Calculated properties

Calculations on GaSnSbTe₄ (space group No. 160) with r2SCAN+rVV10 yield an average volume per atom of 30 A^3/atom.
Calculations on Ca₂Sn₃Al (space group No. 8) with r2SCAN+SOC yield an average volume per atom of 27 A^3/atom.
Calculations on CsCl-type CdO with r2SCAN+D3(BJ) yield an average volume per atom of 12 A^3/atom. As measured, CdO (Fm-3m) has a volume of 12.95 Å³/atom (diffraction).
Calculations on ordered PbSe₀.₂Te₀.₈ (space group No. 160) with DFT (PBEsol) yield an average volume per atom of 42 A^3/atom.
Calculations on TaCu₂ (space group No. 194) with DFT (r2SCAN) yield an average volume per atom of 14 A^3/atom.
Calculations on Al2AsSb (space group P3m1) with DFT (PBEsol) yield an average volume per atom of 26 A^3/atom.
Calculations on Zr4PdAg (space group I422) with hybrid DFT (HSE06) yield an average volume per atom of 21 A^3/atom.
Calculations on HfMo₃S₆Te₂ (space group No. 156) with rVV10 yield an average volume per atom of 21 A^3/atom.
Calculations on NaCl-type InP with DFT (LDA) yield an average volume per atom of 20 A^3/atom. When InP (F-43m) is measured, the volume is 25.41 Å³/atom (diffraction).
With DFT (PBEsol), we obtain for Ta₂NbW₅ (space group No. 25) an average volume per atom of 17 A^3/atom.
Calculations on Ca5MgLa4 (space group P2/m) with DFT (PBEsol) yield an average volume per atom of 36 A^3/atom.
With DFT (r2SCAN), we obtain for kesterite-type Cu₂NiGeS₄ an average volume per atom of 18 A^3/atom.